How well do first-principles methods describe K3HS2O8 (C2/c)?

Volume: calculated: r2SCAN 14.06 Å³/atom | experiment: 14.21 Å³/atom (293 K, diffraction)
Density: calculated: r2SCAN 2.62 g/cm³ | experiment: 2.59 g/cm³ (monoclinic)